Li4Cd2Si2SeS5Te2 in P1
functional: MACE-MPA-0 (machine-learned potential)
enthalpy of formation: -0.82 eV per atom

Hf2ZrN in Pnna
functional: PBEsol
Debye temperature from elastic constants: 363.9 K

WC-type ruthenium monoboride
functional: r²SCAN+SOC
DOS near E_F (about ±0.4 eV): 0.283 states/eV per atom

wolframite-type GaTaO4 in P2/c, P substituting for O (next to 1 Ga and 2 Ta), 1 in 16
functional: LDA
remark: doubtful: the moment doesn't fit the electron count, so bands are partly filled on this k-mesh
calculated largest spacing between adjacent energy levels near the Fermi level: 1.282 eV
calculated energy of the lowest unoccupied state relative to the highest occupied state: 0.000 eV
expt.: undoped GaTaO4 (P2/c): band gap = 4.61 eV (powder, diffuse reflectance)

VCrGe2O8 in Imm2
functional: LAK
remark: doubtful: it includes the strain energy of another functional's geometry
enthalpy of formation: -2.15 eV per atom

Ag2Zn7 in P-31m, neutral Ag vacancy defect, simulation box of 27 atoms
functional: LDA
DOS near E_F (about ±0.4 eV): 0.305 states/eV per atom

HfNb2Sn(010) slab in P21/m, film thickness 5.4 Å
functional: HSE06
calculated E_gap: 0.00 eV

Ni8Sb(001) slab in I4/mmm, film thickness 3.6 Å
functional: PBEsol+DMFT
maximum PM-phase persistent d-shell moment: 0.505 Bohr magnetons
max. d-shell μ_inst: 1.026 Bohr magnetons
effective mass enhancement: 3.309